First-principles data

[HSEsol] Mn4Na4PAs3 [Pmm2, No. 25], opposite spins on successive (100) layers: computed band gap = 1.4 eV
[HSE03] GeZrO4 [P-4m2], on the lattice of HfZrO4: computed band gap = 1.1 eV
[LDA] TiWV2O8 [Pm, No. 6], in the Hf2WTiO8 lattice: computed band gap = 0.0 eV
[HSE06] CuAu-ordered Ga2AsSb [P-4m2]: computed band gap = 0.5 eV [expt.: GaAs0.5Sb0.5 (alloy, F-43m): band gap = 0.81 eV]
[GW (G0W0@PBE)] InSc2YN4 [P2/m, No. 10], [001] axis strained uniaxially by +1%: computed band gap = 1.5 eV
[PBE0] 1T-stannic selenide, -1.2% biaxial strain parallel to (0001): computed band gap = 1.7 eV [expt.: unstrained SnSe2 (1T layered hexagonal (trigonal), P-3m1): band gap = 1.21 eV (77.6 K, scanning tunneling spectroscopy)]
[PBEsol] SnPbTe2 [P4/mmm, No. 123], [001] axis strained uniaxially by +0.8%: computed band gap = 0.0 eV
[PBE+D4] In3GaBi4 [Pmm2], +2.4% biaxial strain in the (100) plane: computed band gap = 0.0 eV
[WC] CoPt4Al7 [P2/m], at 4 GPa: computed band gap = 0.0 eV
[PBE] pyrite-type silicon(IV) oxide, under 8 GPa pressure: computed band gap = 4.3 eV [expt.: SiO2 (phase not stated) at ambient pressure: band gap = 9.2 eV]
[HSE06@PBE] SrB2SnO6 [R-3], on the lattice of CaB2SnO6: computed band gap = 6.0 eV
[LDA] CdHgS2 [P3m1], +1% uniaxial strain along [0001] (remark: doubtful: the gap is so narrow that the bands may be crossed or inverted): computed band gap = 0.0 eV
[PBEsol] Na3InF6 (sodium hexafluoroindate) [Fm-3m, No. 225]: computed band gap = 4.8 eV
[PBE] MnPbTe2 [C2/m, No. 12], in the CaMnTe2 lattice: computed band gap = 0.0 eV
[PBEsol] Hg (quicksilver) [I4/mmm, No. 139]: computed band gap = 0.0 eV [expt.: Hg (solid, R-3m): band gap = 0 eV (a metal, no gap)]
[PBEsol] Cs2PtI6 [Fm-3m], +1.2% biaxial strain in the (001) plane: computed band gap = 0.4 eV [expt.: unstrained Cs2PtI6 (Fm-3m): band gap = 1.3 eV (powder, experimental gap)]
[HSE06@PBE] SnGeO4 [P2_1/c, No. 14], +0.5% biaxial strain parallel to (001): computed band gap = 2.8 eV
[PBE0] GeSi3 [P3m1, No. 156], +2.4% (0001) biaxial strain, out-of-plane dimension fixed (remark: doubtful: the step to a band edge, which was taken from another method's bands, may not hold here): computed band gap = 1.6 eV
[HSE06] Ga2In6Te7S [Amm2, No. 38], under 2 GPa pressure (remark: doubtful: the step to a band edge, which was taken from another method's bands, may not hold here): computed band gap = 0.0 eV
[MS2] LaB6 (lanthanum hexaboride) [Pm-3m, No. 221], +3% biaxial strain parallel to (001): computed band gap = 0.0 eV
[HSE06@PBE] Sn2LaLiO6 [Fm-3m, No. 225]: computed band gap = 3.1 eV
[r2SCAN] Sc2GaB3Sb6 [P3m1, No. 156], in the GaAl2B3Sb6 lattice: computed band gap = 0.0 eV
[PBEsol] Pd4Se3S5 [R3, No. 146]: computed band gap = 0.0 eV
[HSE06] TiS2, sheet: computed band gap = 0.5 eV